{"compound": "La47MgNi15N", "space_group": "Cm", "method": "r²SCAN", "remark": "the magnetic order is undecided", "net magnetic moment μ [μB per atom]": 0.01}
{"compound": "NbIr4Zn3", "space_group": "C2/m", "method": "PBEsol", "shear modulus of elasticity [GPa]": 114, "elastic modulus [GPa]": 291}
{"compound": "CaGdAlO4 (calcium gadolinium aluminate)", "space_group": "Cmcm", "method": "HSE06", "calculated E_g [eV]": 4.93, "observed": "CaGdAlO4 (I4/mmm): band gap 4.5 eV (single crystal)"}
{"compound": "In4Se3S3", "space_group": "I-4m2", "method": "r2SCAN+rVV10", "ρ [g/cm3]": 5.08, "formation energy with respect to competing phases [meV atom⁻¹]": 17, "cohesive energy [eV atom⁻¹]": 3.50}
{"compound": "CsCuHfSe3", "space_group": "Cmcm", "method": "HSE06", "calculated smallest direct gap [eV]": 1.20, "calculated E_g (with SOC) [eV]": 1.15, "ρ [g/cm3]": 6.28, "formation energy with respect to competing phases [meV atom⁻¹]": -13, "observed": "band gap 1.2 eV (powder, diffuse reflectance)"}
{"compound": "Ag15HgMoO4(AsO4)(SO4)2Te4", "space_group": "P1", "method": "r²SCAN", "formation energy per atom [eV atom⁻¹]": -0.78}
{"compound": "YPaO4", "space_group": "R-3m", "system": "(01-12) surface", "method": "r²SCAN", "semilocal ionisation potential IP = E_vac − E_V [eV]": 6.80, "semilocal electron affinity χ = E_vac − E_C [eV]": 3.19}
{"compound": "Sc2Ti2C3", "space_group": "C2/m", "method": "r²SCAN", "remark": "the magnetic order is undecided", "largest atomic magnetic moment [μ_B]": 0.04, "spontaneous magnetization [T]": 0.05, "absolute DOS spin polarization at E_F [%]": 27}
{"compound": "LaTa2Ru3", "space_group": "P4/mmm", "method": "r²SCAN", "net magnetic moment μ [μB per atom]": 0.00}
{"compound": "Ga4Al2O7", "space_group": "Cmc2_1", "method": "HSE06", "net magnetic moment μ [μB per atom]": 0.00}
{"compound": "CaLaTaO4F2", "space_group": "C2/c", "method": "r²SCAN", "formation energy per atom [eV atom⁻¹]": -3.71}
{"compound": "Zr15WO9N16", "space_group": "R3", "method": "r²SCAN", "mean linear thermal expansion coefficient at room temperature within the full quasi-harmonic approximation (r2SCAN) [×10⁻⁶ K⁻¹]": 6.8, "proportion of the positive part of the thermal expansion coefficient α at room temperature cancelled by phonons with Grüneisen parameter γ < 0, from the r2SCAN functional [%]": 0.00}
{"compound": "CdZnSn2O6", "space_group": "R-3", "method": "r²SCAN", "bulk modulus K [GPa]": 158}
{"compound": "Sr3PbTeSe3", "space_group": "Pm-3m", "method": "r2SCAN+rVV10", "shear modulus of elasticity [GPa]": 27, "elastic modulus [GPa]": 67}
{"compound": "Ca2MgMn2(CN2)5(51-1)", "space_group": "C2/m", "system": "against: CdTe", "method": "r²SCAN", "semilocal ionisation potential IP = E_vac − E_V [eV]": 4.28, "semilocal electron affinity χ = E_vac − E_C [eV]": 1.62}
{"compound": "Zr3O3N2", "space_group": "Cmcm", "method": "r2SCANh", "calculated E_g [eV]": 4.01}